[G0W0 with spin-orbit coupling] Rb2Hg3Se4 in Cm: theoretical bandgap energy = 1.60 eV
[DFT (r2SCAN)] Ti4C2H3 in P3m1: calculated density = 4.41 g cm⁻³, decomposition energy ΔEd (compound minus competing phases) = -1 meV per atom, E_coh = 5.38 eV per atom, electronic density of states at the Fermi level N(EF) = 0.30 per eV per atom
[DFT (r2SCAN)] Y2Cu2In in P4/mbm: fraction of incident solar radiation absorbed by a flat surface = 41 %, localised surface plasmon Q factor (−ε1/ε2) for 300 nm light = 0.48, R(300 nm) = 51 %, daylight transmittance at a film thickness of 10 nm = 34 %
[r2SCAN, of the electrons alone, at long wavelengths] WMoAs2Se2 in Amm2: optical index n = 4.358, optical anisotropy Δn = 0.674
[r2SCAN, of the electrons alone, at long wavelengths] Ba2PdTiO6 in Fm-3m: optical index n = 2.980, optical anisotropy Δn = 0.000
[r2SCAN with spin-orbit coupling] Cs2PbSe2 in Ibam: spin splitting at the bottom of the conduction band with the r2SCAN meta-GGA = 0.000 meV, spin splitting at the top of the valence band with the r2SCAN meta-GGA = 0.000 meV, αR (CBM, r2SCAN) = 0.00 eV Å, r2SCAN Rashba coefficient αR at the valence band maximum = 0.00 eV Å, valley splitting energy at the top of the valence band with the r2SCAN meta-GGA = 0.000 meV
[r2SCAN, of the electrons alone, at long wavelengths] CaMg2Ga2N4 in Cm: optical index n = 2.332, optical anisotropy Δn = 0.073
[DFT (r2SCAN)] BaGa in Pm-3m: localised surface plasmon Q factor (−ε1/ε2) for 555 nm light = 0.85, R(555 nm) = 71 %, daylight transmittance at a film thickness of 10 nm = 24 %, reflectance difference between polarizations at 555 nm = 0 points
[r2SCAN+rVV10] 4Hb-TaS2 in P6_3/mmc: calculated density = 7.05 g cm⁻³, decomposition energy ΔEd (compound minus competing phases) = 11 meV per atom, E_coh = 6.03 eV per atom, electronic density of states at the Fermi level N(EF) = 0.52 per eV per atom [experiment: TaS2 (phase not stated): density 6.86 g/cm³, cohesive energy 5.87 eV per atom]
[DFT (r2SCAN)] Na2MgSnTe4 in I-4: high-frequency dielectric constant ε∞ (r2SCAN) = 5.59
[DFT (r2SCAN)] LiLaAu2P2 in P-3m1: average volume per atom = 19.2 Å3/atom
[r2SCAN+rVV10] Ge2SiO4(BO3) in P1: average volume per atom = 14.1 Å3/atom
[DFT (r2SCAN)] CsNaTiO3 in I4mm: theoretical Eg^dir = 3.08 eV
[DFT (r2SCAN)] Zr5Sn3B in P6_3/mcm: E_form = -0.74 eV per atom
[G0W0@r2SCAN] KLi3TiS4 in P-43m: lowest direct QP gap from one-shot GW starting from r2SCAN = 5.30 eV, offset of the smallest direct gap above the band gap in G0W0 starting from r2SCAN = 0.25 eV
[a learned potential, harmonic, on a structure that the potential relaxed and DFT didn't] Ti4N5 in I4/m: wavenumber of the lowest-lying q = 0 optical phonon computed with an ML potential (negative for an unstable mode) = 131 cm⁻¹, highest Γ-point phonon frequency without LO-TO splitting (machine-learning potential) = 643 cm⁻¹, phonon ω_min over cell-doubling q (ML potential, < 0 if imaginary) = 102 cm⁻¹, imaginary soft-mode frequency from an ML potential (most negative value, 0 if none) = 0 cm⁻¹, MLIP maximum phonon frequency = 720 cm⁻¹, ⟨ωph⟩ (ML potential) = 414 cm⁻¹
[DFT (r2SCAN)] BaSrSi4 in P6/mmm: average volume per atom = 23.8 Å3/atom
[r2SCAN+rVV10] Tl4PbTe3 in I4/mcm: average volume per atom = 32.5 Å3/atom [experiment: volume 31.96 Å³/atom (diffraction)]
[DFT (r2SCAN)] Zr2CSb in P6_3/mmc: average volume per atom = 18.0 Å3/atom
[phonons alone in r2SCAN, at 300 K] CrB-type ThPt: electron MFP at 300 K = 9.3 nm
[DFT (r2SCAN)] MnRuAs in P4/nmm: transport spin polarisation Pt = 0.0 %, lowest intraband plasma frequency over all polarization directions = 0.94 eV, maximum directional plasma frequency ωp,max = 2.72 eV, ρλ product = 30.8 10⁻¹⁶ Ω m², ρλ along the best axis = 22.8 10⁻¹⁶ Ω m², product of bulk resistivity and mean free path along the least favourable axis = 102.1 10⁻¹⁶ Ω m²
[r2SCAN+rVV10] LiPt2S3 in P6_3mc: E_form = -0.68 eV per atom
[r2SCAN+rVV10] Ag2FeGaS4 in I-4: site magnetic moment (max.) = 3.56 μ_B, spontaneous magnetization = 0.00 T, energetic preference for ferromagnetism over the lowest-lying alternative ordering = -58 meV per magnetic atom
[DFT (r2SCAN)] Li25Lu6Ir5 in P4/mmm: width of the spectral range with hyperbolic behavior = 0.00 eV, CIELAB chroma C*ab = 14, L* = 91, a* = -2, b* component in CIE L*a*b* color space = 13, smallest principal plasma frequency ħω_p = 3.13 eV
[DFT (r2SCAN)] SnSiF6 in P3: electronic dielectric constant = 2.49, wavenumber of the lowest optical phonon at the Γ point = 20 cm⁻¹, highest Γ-point phonon frequency including LO–TO splitting = 824 cm⁻¹, average frequency ω_avg of the polar lattice vibrations = 21 cm⁻¹
[r2SCAN+rVV10] Tl6SeCl4 in P4/mnc: average volume per atom = 29.2 Å3/atom
[r2SCAN+rVV10, averaged at 300 K] NaNbS3 in Pna2_1: ⟨mh*⟩ = 1.03 m_0
[hybrid DFT (HSE06)] Mn2SbI in R-3m: theoretical Eg^dir = 1.70 eV
[DFT (r2SCAN)] TbH3 in Fm-3m (remark: 4f levels left out): conductivity effective mass at an electron concentration of 10²⁰ cm⁻³ and 300 K = 0.65 m_0, p-type conductivity mass at 300 K and a doping level of 10²⁰ cm⁻³ = 0.40 m_0, n-type Nv*K* at 300 K and a carrier density of 10²⁰ cm⁻³ = 4.2, complexity factor Nv*K* at a hole doping level of 10²⁰ cm⁻³ and T = 300 K = 2.0, undoped Seebeck coefficient at 300 K on which both scattering models agree = 0 μV/K
[DFT (r2SCAN)] Ba(N3)2 in P2_1/m (remark: without LO-TO splitting): highest Γ-point phonon frequency = 2197 cm⁻¹
[DFT (r2SCAN)] NeRh4P12 in Im-3: compression modulus = 162 GPa
[r2SCAN+rVV10] Rb2ScGaF6 in Fm-3m: calculated density = 3.77 g cm⁻³, E_coh = 4.69 eV per atom